DFT results

Calculations on the neutral point defect Mo_{Nb} in MoNbN2 [P-6m2] (48-atom simulation cell) with r2SCAN+D3(BJ) yield a density of states within about 0.4 eV of the Fermi level of 0.547 states/eV per atom.
With GGA-PBE, we obtain for a (10-10) film of CrTe (about 10 Å thick) a density of states within about 0.2 eV of the Fermi level of 0.574 states/eV per atom, a spin polarisation near the Fermi level of 33.00 % and a largest spin moment on one atom of 3.328 μB.
With r2SCAN+D3(BJ)-ATM, we obtain for InK6As3 [P21/m] a mean electron effective mass of 0.18 electron masses.
Calculations on Hf3CN2(10-10) [P-3m1] (thickness t = 8.3 Å) with PET-OMat-S (machine-learned potential) yield a surface energy of 2.53 J/m².
Calculations on tin disulfide(001) [Fd-3m] (thickness t = 7.8 Å) with HSE06@PBE yield a calculated smallest direct gap of 1.947 eV. Measurements on bulk SnS2 (CdI2 type, P-3m1) find a smallest direct gap of 2.88 eV (single crystal, forbidden direct transitions, optical absorption).
Calculations on an isolated sheet of tungsten disulfide [P63/mmc] (2L) with LDA yield a hole mass (harmonic mean over directions) of 0.893 m_e.
Calculations on Ta4RbK3O12 [C2] with GGA-PBEsol yield a density of 5.842 g/cm³, a mean distance to the nearest neighbour of 2.067 Å, a lattice constant a of 9.616 Å, a lattice constant b of 8.452 Å, a lattice constant c of 7.858 Å and a β of the conventional cell of 95.38 °.
Calculations on InGaNAs [P3m1] with r2SCAN+D3(BJ) yield a density of states within about 0.2 eV of the Fermi level of 0.264 states/eV per atom and a mean Fermi velocity of 4.519 10⁵ m/s.
Calculations on an isolated sheet of carbon [R-3m] (number of layers: 1) with r²SCAN (remark: doubtful) yield a work function of 4.30 eV. Experimentally, C (graphene, P63/mmc) has a work function of 4.6 eV (monolayer).
Calculations on the point defect Ge_{Al} (next to 2 Ir and 6 Rh) in Al3Rh2Ir [C2/m] (1-in-12 replacement) with LDA yield a substitution energy of 1.85 eV.
Calculations on FeCo(010) [P21/m] (thickness t = 11.8 Å) with LDA yield a work function of 5.17 eV.
With GGA-PBE, we obtain for NiPd2IrGe2(001) [P-4m2] (thickness t = 12.9 Å) a mean distance to the nearest neighbour of 2.499 Å, a distance between the film's outermost nuclei of 10.72 Å and a shortest distance between two atoms of 2.448 Å.
Calculations on RuPd3 [Pm-3m] with GGA-PBEsol yield a formation energy of 0.21 eV per atom.
Calculations on HfZr2TiO8 [P2] with r²SCAN yield a lattice constant a of 5.578 Å, a lattice constant b of 5.587 Å and a lattice constant c of 5.899 Å.
Calculations on TiWO4(010) [Cmmm] (thickness t = 13.7 Å) with r²SCAN yield a density of states within about 0.2 eV of the Fermi level of 0.658 states/eV per atom.
With r²SCAN, we obtain for ordered W0.5Mo0.5(010) [Cmmm] (thickness t = 13.5 Å) a surface energy of 3.27 J/m².
With r²SCAN, we obtain for the neutral point defect v_{Ti} in Ti2CN [R-3m] (28-atom simulation cell) a density of states within about 0.4 eV of the Fermi level of 0.196 states/eV per atom.
Calculations on B1 lithium fluoride(001) (thickness t = 5.9 Å) with LDA yield an ionization potential of 8.02 eV. Experiment gives LiF (Fm-3m) an ionisation energy of 12 eV (photoemission threshold, Eg + Ea).
Calculations on hcp scandium [P63/mmc] with PET-OMat-S (machine-learned potential) yield a volume of 24.7 Å³ per atom. When it is measured, the volume is 25.00 Å³/atom (diffraction).
Calculations on Cd2SrPSb(11-20) [P3m1] (thickness t = 4.5 Å) with MACE-MPA-0 (machine-learned potential) yield a surface energy of 0.49 J/m².
Calculations on a (100) film of Al2O3 (about 12 Å thick, with Sc for the outermost Al) with GGA-PBEsol yield an ionization potential of 6.61 eV.
Calculations on ordered Ba0.5Sr0.5O(11-20) [R-3m] (thickness t = 3.8 Å) with r²SCAN yield an ionization potential of 3.25 eV.
With GGA-PBEsol, we obtain for Au substituting for Tl in Zr3Tl [Pm-3n] (1 in 8) a substitution energy of -1.08 eV.
With GGA-PBE, we obtain for ordered InP0.5Sb0.5(11-20) [R3m] (thickness t = 4.4 Å) an ionization potential of 5.07 eV.